Ba7B4S13 (C2/c): theory against experiment

Volume: calculated: r2SCAN 26.23 Å³/atom; r2SCAN+rVV10 25.64 Å³/atom; HSE06 26.24 Å³/atom; HSEsol 25.12 Å³/atom | expt.: 25.84 Å³/atom (diffraction)